First-principles data

| formula | space group | system | functional | remark | result | lab value |
|---|---|---|---|---|---|---|
| Ti3Cu2Ru | Pmmn, no. 59 | - | MACE-MPA-0 (machine-learned potential) | - | bulk modulus K 138 GPa | - |
| CsCl-type CsI | Pm-3m, no. 221 | - | PET-OMAD-S (machine-learned potential) | - | bulk modulus K 12 GPa | bulk modulus 13 GPa (cubic, polycrystal, 293 K) |
| ordered Si0.5Ge0.25Sn0.25 | P3m1, no. 156 | - | GFN1-xTB (tight binding) | without LO-TO splitting | ω_max(Γ) 435 cm-1 | - |
| TiVO3 | R3c, no. 161 | +2% (10-10) biaxial strain | r2SCAN meta-GGA | - | maximum site-projected spin moment 2.149 μ_B; energy difference ΔE with respect to the unstrained lattice 7.849 meV/atom; average in-plane stress (σ_xx + σ_yy)/2 (tensile > 0) 6.349 GPa | - |
| 4H-SiC | - | +1% [0001] uniaxial strain | PET-OMAD-S (machine-learned potential) | - | V/N 10.4 Å3/atom | unstrained SiC (24-layer polytype, R3m): volume 10.37 Å³/atom (diffraction) |
| CuCd | Pm-3m | - | LAK | - | D(E) averaged from about 0.2 eV below to about 0.2 eV above E_F 0.261 states/eV per atom; mean Fermi speed 14.37 10⁵ m/s | - |
| YScGaN3 | P3m1, no. 156 | - | DFT (PBE) | - | hole effective mass (harmonic mean over directions) 0.639 m_e | - |
| ordered Ba0.75Sr0.25Si2 | R32, no. 155 | -0.8% (11-20) biaxial strain | PET-OMat-S (machine-learned potential) | - | energy difference ΔE with respect to the unstrained lattice 1.021 meV/atom; average in-plane stress (σ_xx + σ_yy)/2 (tensile > 0) -0.809 GPa | - |
| La2I3Br3 | P-6 | - | HSE06 hybrid DFT | - | theoretical smallest valence-to-conduction band gap at the same k-point 3.700 eV | - |
| TiTa2Nb2N5 | R3m, no. 160 | at 8 GPa | DFT (PBE) | - | relative volume change -2.457 % | - |
| CuF2 | Pbca | - | rVV10 | not the ground state | highest phonon frequency at q = 0 for the cell used in the calculation 482.3 cm-1; maximum site-projected spin moment 0.727 μ_B | CuF2 (P21/c): ordered moment 0.75 μB (for Cu, at 1.9 K, by neutron diffraction, on a powder) |
| PbSiC2 | P-6m2, no. 187 | - | r2SCAN+rVV10 | - | elastic tensor component C44 4.50 GPa; ν (Hill average) 0.335 | - |